Computed values

| compound | symmetry | experiment | theory | remark | result |
|---|---|---|---|---|---|
| chalcopyrite CuInSe2 | I-42d | shear modulus = 21.81 GPa (polycrystal, 295 K, from pulse-echo speeds of sound), Young's modulus = 68.8 GPa (chalcopyrite, ultrasound), Poisson's ratio = 0.35 (polycrystal, 295 K, from pulse-echo speeds of sound) | HSEsol | - | isotropic shear modulus 24.8 GPa; polycrystalline Young's modulus E 65.9 GPa; polycrystalline Poisson's ratio ν 0.330; elastic stiffness constant C11 83.6 GPa; elastic stiffness constant C12 54.3 GPa; elastic stiffness constant C13 55.1 GPa |
| iridarsenite (iridium diarsenide) | - | a = 6.055, b = 6.072, c = 6.159 Å (powder, on the paper's own axes) | LAK | - | unit-cell parameter a 6.156 Å; cell length b 6.161 Å; lattice parameter c 6.247 Å; ∠(a, c) 112.49 ° |
| delafossite palladium cobaltate | R-3m | bulk modulus = 224 GPa (delafossite, 3rd-order Birch-Murnaghan fit, high-pressure XRD) | vdW-DF-cx | - | bulk modulus B 226 GPa |
| chalcopyrite CuGaS2 | I-42d | highest zone-centre phonon = 372 cm⁻¹ (chalcopyrite, Raman spectroscopy) | r²SCAN+rVV10 | without LO-TO splitting | maximum zone-center phonon frequency (no LO-TO splitting) 367 cm⁻¹ |